compound  symmetry  system  theory  remark  result  expt.
HfPdSi  P-62m  (10-10) surface, 13.2 Å film  HSE06 hybrid DFT  -  work function 4.2 eV  -
MgCd3PdPtCu6  R3m  -  PET-OMat-S (machine-learned potential)  -  transverse speed of sound in a polycrystal 2.041 km/s; elastic Debye temperature 274.1 K  -
KNa2NiO2  I4/mmm, no. 139  iron dopant on a nickel site (FeNi), 1 out of 5  HISS  -  net spin moment of the cell 7 μB; largest spin moment on one atom 2.708 μB  -
MgScRhPd  -  (110)-oriented slab, thickness ~11 Å, Li replacing the outermost Mg atoms  HSE06 hybrid DFT  -  theoretical band gap 0.0 eV  -
two-layer pseudowollastonite (calcium metasilicate)  C2/c, no. 15  antimony dopant on a silicon site (SbSi) (site 1 of 2), 1 out of 6  r²SCAN+rVV10  -  net spin moment of the cell 1 μB; largest spin moment on one atom 0.265 μB  -
Ca2SnS3O  Pmc2_1, no. 26  -  MACE-MPA-0 (machine-learned potential)  -  volume 21 Å³/atom  -
Ta3VPt12  Fmm2, no. 42  -  r2SCAN meta-GGA  -  density of states within about 0.4 eV of the Fermi level 0.599 states/eV per atom; energy of mixing from VPt3 and TaPt3 in the Pmmn structure 3.699 meV/atom  -
VIr3  Pm-3m  Ag substituting for V, 1 in 8  PET-OMAD-S (machine-learned potential)  -  substitution energy 3.0 eV  -
AgZnGaS3  Cm, no. 8  selenium dopant on a sulfur site (SeS) (next to 1 Ag, 1 Ga and 2 Zn), 1 out of 18  DFT (PBEsol)  -  substitution energy 0.3 eV  -
Li5AgV2S6Se2  Cm  -  HSE06 hybrid DFT  -  mean electron mass 2.32 m_e  -
Y3ZnGa2  -  (110)-oriented slab, thickness ~10 Å, Sn replacing the outermost Ga atoms  HSE06 hybrid DFT  -  theoretical band gap 0.0 eV  -
Ni2CuAl2  P3m1, no. 156  (11-20) face, 4.0-Å-thick slab  HSE06 hybrid DFT  -  work function 4.5 eV  -
Ag5Cu3  R3m  (11-20) surface, 5.6 Å film  EAM (force field)  -  surface energy 1.1 J/m2  -
HfZr2TiTe8  P2/m, no. 10  two-dimensional structure, 1L nanosheet  vdW-DF-C09  doubtful  work function 4.9 eV  -
Ba2ZnAsSb  Cmc2_1, no. 36  -  DFT (PBEsol)  -  energy of formation -0.9 eV/atom  -
W5Ir4Ni  P4/mmm, no. 123  (1 1 0) face, 7.7-Å-thick slab  r2SCAN meta-GGA  -  theoretical band gap 0.0 eV  -
Ge2Si3  C2/c, no. 15  -  WC  -  theoretical band gap 0.5 eV  -
Sr4Cu4Sc3AlN4  I4mm, no. 107  -  SevenNet-0 (machine-learned potential)  -  energy of formation -0.5 eV/atom  -
cubic magnesium peroxide  -  (1 1 0) face, 5.1-Å-thick slab  r²SCAN+D3(BJ)-ATM  -  electron affinity 2.4 eV  -
strontium dithionate  R3, no. 146  -  rVV10  -  volume 19 Å³/atom  -
Y2Cu2Ga  Cmmm, no. 65  (1 1 0) face, 11.6-Å-thick slab  SG4  -  density of states within about 0.2 eV of the Fermi level 0.699 states/eV per atom  -
TaPdCu4  F-43m, no. 216  -  r2SCAN meta-GGA  -  lattice constant a 6.745 Å  -
W3CrCN3  P3m1, no. 156  neutral nitrogen self-interstitial (N_i), 32-atom supercell, elemental reference states  DFT (PBEsol)  -  defect formation energy 3.3 eV  -
MgNb2Ir3  P4/mmm, no. 123  -  PET-OMat-S (machine-learned potential)  -  energy of formation -0.5 eV/atom  -
Ta3Mo2Rh  P4/mmm  Fe substituting for Mo, 1 in 8  MACE-MPA-0 (machine-learned potential)  -  substitution energy 0.4 eV  -
Sr2Ni3  Immm  (100) surface, 8.4 Å film  r2SCAN meta-GGA  -  surface energy 0.9 J/m2  -
La6AlSb2  -  (10-10)-oriented slab, ca. 7 Å thick, in the ordered crystal's own setting, outermost La sites occupied by Lu  DFT (PBEsol)  -  work function 3.2 eV  -
Y2C electride  R-3m  -  DFT (PBEsol)  -  density of states within about 0.2 eV of the Fermi level 0.930 states/eV per atom; mean Fermi velocity 2.275 10⁵ m/s  -
Zr3TiRh4  P4/mmm, no. 123  hafnium dopant on a zirconium site (HfZr) (12-fold site), 1 out of 12  DFT (PBEsol)  -  density of states within about 0.4 eV of the Fermi level 0.986 states/eV per atom  -
hexagonal gallium(II) telluride  -  -  HSE06+D3(BJ)  -  theoretical widest gap near the Fermi level 0.915 eV; theoretical gap between filled and empty levels 0.915 eV  GaTe (P63/mmc): smallest direct gap 1.45 eV (film, optical transmission)
NbMoSe4  -  neutral vacancy on the niobium sublattice (VNb) in a sheet, 36-atom supercell, elemental reference states  r2SCAN meta-GGA  -  defect formation energy 5.6 eV  -
Cu3Au-type PtNi3  -  copper dopant on a nickel site (CuNi), 1 out of 24  DFT (PBEsol)  -  density of states within about 0.4 eV of the Fermi level 1.499 states/eV per atom; spin polarisation near the Fermi level -47.52 %; net spin moment of the cell 17.31 μB; largest spin moment on one atom 0.732 μB  -